Computed values

* tetragonal CrGeO4(110) surface (I4_1md, #109), 8.8 Å film: PBEsol vacuum work function 6.48 eV
* monoclinic Cs2BaCd2Se4 (C2/m, #12), Sb dopant on a Se site (3-fold site), 1 in 12: AM05 total spin magnetic moment of the cell 0.999 μ_B, maximum site-projected spin moment 0.240 μ_B
* MgYGaS4 (Imma), neutral Mg-on-Ga antisite, 28-atom cell, from the pure elements: LDA (remark: doubtful: it includes the strain energy of another functional's geometry) E_form -0.46 eV
* BaTeSe2 (C2/c), (001) surface, 10.8 Å film: rVV10 (remark: doubtful: it includes the strain energy of another functional's geometry) γ_surf 0.39 J m-2
* CaLa2In9 (P4/mmm), neutral In vacancy (site 4 of 4), 24-atom cell: r2SCAN mean outward NN displacement Δr around the defect -0.025 Å, largest displacement magnitude among host-lattice atoms 0.063 Å
* monoclinic Sr2UCu2S5(010) surface (C2/m, #12), 3.9 Å film: PBEsol ionisation energy 3.56 eV
* hexagonal Sr5Al6 (P-6m2, #187), neutral missing Sr atom (5-fold site), 33-atom cell: PBEsol near-Fermi-level density of states (DOS, window half-width ≈ 0.4 eV) 0.668 states/eV per atom
* LaCuHf2N4 (Cmcm): HSE06 bulk modulus B0 203 GPa
* Ta3Co (Pm-3n), Ti substituting for Ta, 1 in 24: PBEsol energy of substitution -0.28 eV
* tetragonal Pt2AgGa (P4/mmm, #123), Ge dopant on a Ga site, 1 in 8: r2SCAN energy of substitution 1.03 eV
* scheelite-type barium molybdate: HSE06 computed largest eigenvalue gap in the neighborhood of the Fermi level 5.585 eV, computed energy of the lowest unoccupied state relative to the highest occupied state 5.585 eV; vs measured: band gap = 4.43 eV (Urbach fit of absorption edge)
* monoclinic Co2Pt2NiAl(010) surface (C2/m, #12), 7.4 Å film: r2SCAN near-Fermi-level density of states (DOS, window half-width ≈ 0.2 eV) 0.699 states/eV per atom, spin polarisation of the electronic states near the Fermi level -50.31 %, maximum site-projected spin moment 2.084 μ_B
* monoclinic HfTiSe3Te (P2_1/m, #11), vanadium dopant on a Ti site, 1 in 4: r2SCAN+rVV10 (remark: doubtful: the average over energy may be far from the value at the Fermi level itself, and can even change the other way) near-Fermi-level density of states (DOS, window half-width ≈ 0.4 eV) 0.264 states/eV per atom
* monoclinic Ta2NbW2Mo4 (C2/m, #12): PBEsol E_form -0.13 eV/atom
* orthorhombic Pb2CdS3(001) surface (Immm, #71), 6.1 Å film: LAK (remark: doubtful: the gap is so narrow that the bands may be crossed or inverted) computed smallest direct gap 0.190 eV
* monoclinic HfZr2STe5 (Cm, #8), 2D sheet, 1 layer: rev-vdW-DF2 computed electronic band gap 0.00 eV
* rhombohedral Sc4Pd2AuIn (R-3m, #166): r2SCAN+SOC (remark: doubtful: it includes the strain energy of another functional's geometry) E_form -0.82 eV/atom
* Ir3Co (I4/mmm): PBEsol volume 13.2 Å^3/atom
* monoclinic Cd2ZnSeTe2(010) surface (Cm, #8), 4.4 Å film: r2SCAN γ_surf 0.25 J m-2
* orthorhombic Nb5Te(010) surface (Cmmm, #65), 13.7 Å film: PET-OMat-S (machine-learned potential) γ_surf 2.52 J m-2
* orthorhombic CaNi2Ga2 (Fmmm, #69): LDA computed electronic band gap 0.00 eV
* monoclinic Ca3Hf2ZrAs6 (C2/m, #12), neutral missing Ca atom (site 1 of 2), 36-atom cell, from the pure elements: r2SCAN E_form 4.40 eV
* tetragonal ordered Rb2S0.5Se0.5 (P4/mmm, #123), neutral missing S atom, 48-atom cell, from the pure elements: SevenNet-l3i5+D3(BJ) (machine-learned potential) E_form 2.50 eV
* KBaBi, (11-20) film, about 12 Å thick: r2SCAN computed smallest direct gap 0.149 eV